Simulation summary

Compound  Space group  measured  Theory  Mean atomic volume [A^3/atom]
VSi2  Cmcm, no. 63  VSi2 (P6422): volume 12.82 Å³/atom (diffraction)  DFT-LDA  12.6
ScLiC  F-43m, no. 216  -  DFT-LDA  11.8
LiNbRhIn  F-43m  -  r2SCAN meta-GGA  15.7
SnIn2MgS4  I-42m, no. 121  -  HSE06 hybrid DFT  25.3
Sr4GeTeI2  P2/m  -  r2SCAN meta-GGA  38.9
AuMg2Sr  Cmcm, no. 63  -  HSEsol  25.7
Sn2Ca2SiP  P4mm, no. 99  -  PET-MAD-S 1.6 (machine-learned potential)  26.6
GaAlZn3CdNa2Te8  P1, no. 1  -  r2SCAN meta-GGA  32.3